First-principles data

At the DFT (r2SCAN) level, NaAuSb in F-43m, #216 shows a formation energy of -0.4 eV/atom.
According to rev-vdW-DF2, Pd2AlI in I4/mmm, #139 has a formation energy of -0.6 eV/atom.
According to hybrid DFT (HSE06), LiUSiO5 in Cc has a formation energy of -3.1 eV/atom.
According to hybrid DFT (HSE06), zinc antimonate in P-31m, #162 has a formation energy of -1.4 eV/atom.
According to DFT (PBEsol), MgPdAg2 in P4/mmm has a formation energy of -0.3 eV/atom.
At the r²SCAN+rVV10 level, Li2CuAlAs2 in Ibam, #72 shows a formation energy of -0.6 eV/atom.
According to DFT (r2SCAN), CsSnCl3 in R3c has a formation energy of -1.7 eV/atom.
According to DFT (r2SCAN), ZrIn2 in I41/amd, #141 has a formation energy of -0.4 eV/atom. When ZrIn2 (I41/amd) is measured, the formation enthalpy is -114.6 kJ/mol (298 K, drop solution calorimetry in liquid aluminium).
At the DFT (r2SCAN) level, Na6HgCd in Fm-3m shows a formation energy of -0.1 eV/atom.
At the r²SCAN+D4 level, GaF2 in Pc, #7 shows a formation energy of -2.5 eV/atom.
According to hybrid DFT (HSE06), cubic yttrium oxyfluoride in F-43m, #216 has a formation energy of -4.0 eV/atom. Measurements on YOF (R-3m) find a formation enthalpy of -1235 kJ/mol (powder, 298 K, oxide melt drop solution calorimetry).
At the DFT (PBEsol) level, BaMo2N4 in P6322, #182 shows a formation energy of -0.6 eV/atom.
At the HSE06+D3 level, Hf2N2IBr in Pmm2, #25 shows a formation energy of -1.7 eV/atom.
According to DFT (r2SCAN), YRh2Zn in P4/mmm, #123 has a formation energy of -0.7 eV/atom.
At the DFT (r2SCAN) level, SrZn(CN2)2 in Cmc21, #36 shows a formation energy of -0.6 eV/atom.
At the DFT (PBEsol) level, Li2RuSi in P4/nmm, #129 shows a formation energy of -0.4 eV/atom.
At the DFT (r2SCAN) level, titanium diarsenide in I4/mcm, #140 shows a formation energy of -0.7 eV/atom.
At the r²SCAN+rVV10 level, TiGe2SiO8 in C2, #5 shows a formation energy of -2.4 eV/atom.
According to DFT (PBEsol), elpasolite Cs2LiLaCl6 in Fm-3m has a formation energy of -2.2 eV/atom.
According to r²SCAN+U, K2LiCrF6 in Fm-3m has a formation energy of -3.2 eV/atom.
According to r²SCAN+D4, ReO3-type uranium trioxide has a formation energy of -3.2 eV/atom. Measurements on it find a formation enthalpy of -3.133 eV/atom (δ, 298.15 K).
According to r²SCAN+U, KLiO in Cmce, #64 has a formation energy of -1.6 eV/atom.
According to DFT (r2SCAN), Au4PbSb3 in Imm2, #44 has a formation energy of 0.0 eV/atom.
According to DFT (r2SCAN), Li5S2Cl in P3m1, #156 has a formation energy of -1.6 eV/atom.